Compound  Symmetry  Method  B0 [GPa]  measured
Ir3Fe  #139  DFT (r2SCAN)  312  -
spinel Cr2CdSe4  #227  r²SCAN+rVV10  76  bulk modulus = 81 GPa (powder, 300 K, synchrotron XRD in helium)
FeCr2P3  #62  DFT (r2SCAN)  113  -
Sc2FeCuO5  #194  r²SCAN+U  173  -
In2RhCo3Zr2  #224  DFT (r2SCAN)  146  -
Co5Y2LuCa2C5  #47  DFT (r2SCAN)  113  -
zincblende InAs  -  r²SCAN+rVV10  60  bulk modulus = 58 GPa
Co3Mo4Ti  #166  DFT (r2SCAN)  222  -
Fe2ThGeC  #63  DFT (r2SCAN)  140  -
V2OI2  #139  r²SCAN+rVV10  34  -
Mn4Pd3Pt  I4/mmm  DFT (r2SCAN)  153  -
BiAg2IO6  #148  r²SCAN+rVV10  135  -
Ti11SrO20  #2  r²SCAN+U  152  -
RuAlO4  #113  DFT (r2SCAN)  237  -
TaCuO3  #167  r²SCAN+rVV10  242  -
layered CrLiO2  -  r²SCAN+U+rVV10  142  bulk modulus = 161 GPa
Mn6CoOs2  C2/m  DFT (r2SCAN)  147  -
TcMnO3  #148  r²SCAN+U  164  -
Sb2B3N3Te3  #150  r²SCAN+rVV10  56  -
MnZrO3  Ibca  r²SCAN+U  156  -
SnCo3Fe2  #12  DFT (r2SCAN)  163  -
Ge2TcO6  #162  DFT (r2SCAN)  251  -
Re2MoSi  #225  DFT (PBEsol)  315  -
Co2FeB  #62  DFT (r2SCAN)  233  -